Calculated properties

Sc12Co6Sn (space group Im-3) / DFT (r2SCAN) / crystallographic density Dx: 4.64 g cm⁻³ / E_hull (compound itself excluded from the hull): 37 meV/atom / cohesion energy: 4.47 eV atom⁻¹ / density of states at the Fermi energy: 0.41 per eV per atom
double perovskite Ca2MgIrO6 / DFT (r2SCAN) / crystallographic density Dx: 5.70 g cm⁻³ / E_hull (compound itself excluded from the hull): -42 meV/atom / cohesion energy: 5.31 eV atom⁻¹
Y3InO6 (space group R-3, No. 148) / HSEsol / calculated smallest direct band-gap energy Eg,dir: 5.41 eV / crystallographic density Dx: 5.64 g cm⁻³ / E_hull (compound itself excluded from the hull): 8 meV/atom [measured: Y1.5In0.5O3 (alloy, Ia-3): band gap 4.7 eV (film, UV-vis transmission)]
Sr6YSc(BO3)6 (space group R-3, No. 148) / DFT (r2SCAN) / total magnetic moment per atom: 0.00 μB per atom
Mg4Sb2O9 (space group P-3c1, No. 165) / DFT (r2SCAN) / average volume per atom: 10.8 Å³ per atom
LiMgFeO3 (space group Imm2) / r2SCAN+U / average volume per atom: 9.0 Å³ per atom
scheelite SrWO4 / G0W0 with spin-orbit coupling / calculated bandgap energy: 7.01 eV
3R-ZrCl2 / a thermal average over PBEsol's bands (fitted to HSE06's, with spin-orbit coupling) / n-type conductivity effective mass from HSE06 bands: 0.728 m0 / valence-band conductivity effective mass based on HSE06 bands: 0.621 m0
K2MoO4 (space group C2/m, No. 12) / hybrid DFT (HSE06) / ΔHf: -2.12 eV atom⁻¹ [measured: formation enthalpy -1498.7 kJ/mol (298 K)]
Sc3AlO (space group Pm-3m, No. 221) / DFT (r2SCAN) / crystallographic density Dx: 3.54 g cm⁻³ / E_hull (compound itself excluded from the hull): -39 meV/atom / cohesion energy: 5.27 eV atom⁻¹ / density of states at the Fermi energy: 0.64 per eV per atom
PbSnO4 (space group I-4, No. 82) / DFT (r2SCAN) / ΔHf: -0.98 eV atom⁻¹
NaPtGe3 (space group I4mm, No. 107) / the Boltzmann equation for a metal (on r2SCAN's electron-phonon coupling, with PBEsol's spin-orbit correction) / r2SCAN electron mean free path at 300 K, including any spin-orbit correction: 3.9 nm / phonon-limited electrical resistivity at 300 K (r2SCAN, including any spin-orbit correction): 47.60 micro-ohm cm / r2SCAN square-wire resistivity ρ (w = 8 nm, T = 300 K, any SOC correction included): 63.9 micro-ohm cm / r2SCAN Drude scattering time τ of electrons at 300 K, including any SOC correction: 4.7 fs / maximum-to-minimum directional resistivity ratio from r2SCAN with any spin-orbit coupling correction: 1.13 / r2SCAN electron-phonon resistivity at 300 K in the lowest-resistivity direction, including any SOC correction: 45.83 micro-ohm cm